Computed values

Within MACE-MPA-0 (machine-learned potential), Ta5NbSb2 in P-4m2, no. 115 is found to have a formation energy of -0.1 eV/atom.
Barium incorporated on the lanthanum sublattice in lanthanum orthoniobate in I4_1/a, no. 88 (1 of 4 replaced) was studied in PBE, where its net spin moment of the cell equals 1 μB and its largest spin moment on one atom equals 0.083 μB.
Within SCAN, phosphorus incorporated on the tellurium sublattice in Cd2SeTe in P-4m2, no. 115 (-2.4% (001) epitaxial strain, dopant fraction 1/8) (remark: doubtful: it includes the strain energy of another functional's geometry) is found to have a substitution energy of 1.4 eV.
SiGe3O8 in C2, no. 5 was studied in PBE, where its mean distance from Si to its 4 nearest neighbours equals 1.636 Å and its mean distance from Ge to its 4 nearest neighbours equals 1.764 Å.
Experiment gives bulk MgSiN2 (wurtzite-type superstructure, orthorhombic, Pna21) a band gap of 5.6 eV (powder, X-ray absorption and emission spectroscopy). the chalcopyrite magnesium silicon nitride(1 1 0) surface (6.5 Å thick film) was studied in PBE, where its calculated band gap equals 2.3 eV.
Within r2SCAN, BaCaW2O8 in I-4, no. 82 is found to have a lattice constant a of 5.469 Å and a lattice constant c of 11.99 Å.
The (100) surface of MoSi2-type FeAl2 in I4/mmm (8.9 Å film) was studied in PBEsol (remark: doubtful), where its mean distance to the nearest neighbour equals 2.454 Å, its distance between the film's outermost nuclei equals 7.479 Å and its shortest distance between two atoms equals 2.397 Å.
Within rVV10, VNbS4 in P-6m2, no. 187 is found to have a lattice constant a of 3.298 Å and a lattice constant c of 12.13 Å.